LuRhB [I4_1md] / DFT-r2SCAN / volume: 15.4 Å³ per atom
RaBr2 [Pnma] / DFT-PBE / volume: 37.9 Å³ per atom
Ba2TiReO6 [Pmma] / r2SCAN+U / volume: 13.0 Å³ per atom
KZnP [P6_3/mmc] / DFT-r2SCAN / calculated least direct gap: 1.35 eV
Li2FeO3 [Cc] / r2SCAN+U / volume: 8.7 Å³ per atom
lithium tetrafluoroaurate [P4_2/m] / DFT-r2SCAN / calculated band gap: 3.13 eV
Ba2CoNbO6 [Fm-3m], without spin polarization / r2SCAN+U / shear modulus: 113 GPa / Young's modulus: 278 GPa
Cr3Si-type Nb3Pt / DFT-r2SCAN / volume: 17.3 Å³ per atom; vs measured: volume 17.13 Å³/atom (diffraction)
potassium lutetium tetrafluoride [I4_1/a] / DFT-PBE / calculated least direct gap: 6.57 eV
Ba2MnV2O7 [P-421m] / DFT-r2SCAN / formation energy: -2.76 eV per atom
LaIrZn2 [Cmcm] / DFT-r2SCAN / formation energy: -0.55 eV per atom
LiAlVO4 [Imma] / r2SCAN+U / formation energy: -2.77 eV per atom